Simulation summary

compound	symmetry	system	method	calculated electronic band gap [eV]	expt.
RuGe	P6/mmm, #191	fixed FeGe cell	HSEsol	0.00	unstrained RuGe (B20 cubic, P213): band gap = 0.15 eV (ceramic, electrical resistivity)
Hf2OF5	Immm, #71	-	PBEsol+U	0.00	-
CrSn2	P6_222, #180	under biaxial strain of +1.5% in the (0001) plane, other dimensions fixed	HSE06	0.00	-
La2ZrSn2	Immm, #71	-	OFR2	0.00	-
In5AlP4Sb2	Cm	+1% uniaxial strain along [010]	r2SCAN	0.19	-
Ti2ZrS2Se4	P3m1, #156	-	rev-vdW-DF2	0.00	-
ScPO4	P6222	-	evGW@r2SCAN	9.46	ScPO4 (I41/amd): optical gap = 7.5 eV (powder, exciton peak in VUV luminescence excitation spectrum)
Ce2FeNiN	P4/mmm	-	HSE06	0.00	-